{"formula": "YAuSn", "sg": "P63mc", "xc": "r²SCAN", "lattice parameter along the a axis [angstrom]": 4.669, "lattice parameter c [angstrom]": 7.483, "lab value": "a = 4.636, c = 7.373 Å (diffraction)"}
{"formula": "a (001) superlattice of anatase TiO2 and SiO2", "case": "1 and 1 cation planes in turn, stress-free, space group I-4m2, the ideal anatase cell's axes a ≤ b", "xc": "r2SCAN+rVV10", "remark": "not checked against measurements", "unit-cell edge length a [angstrom]": 3.592, "b-axis lattice constant [angstrom]": 3.592, "lattice parameter c [angstrom]": 9.258, "Vf.u. [Å3]": 29.87}
{"formula": "anatase-phase TiO2 with 1 Sr substituted for Ti and 2 H inserted interstitially in a cell of 8 formula units", "case": "minimum-energy configuration among those examined, symmetry P2, at zero applied stress, ideal anatase axes ordered a ≤ b", "xc": "PBEsol", "remark": "not checked against measurements", "unit-cell edge length a [angstrom]": 3.748, "b-axis lattice constant [angstrom]": 3.748, "lattice parameter c [angstrom]": 10.649, "Vf.u. [Å3]": 37.38, "maximum angular distortion of the unit cell from 90° [degrees]": 1.1}
{"formula": "Mg and W co-doped wurtzite GaN (6.25% and 2.08% of cation sites, respectively)", "case": "0 GPa, Ga44Mg3WN48 quasirandom supercell, single configuration", "xc": "r2SCAN+rVV10", "remark": "not checked against measurements", "unit-cell edge length a [angstrom]": 3.195, "lattice constant c [angstrom]": 5.184}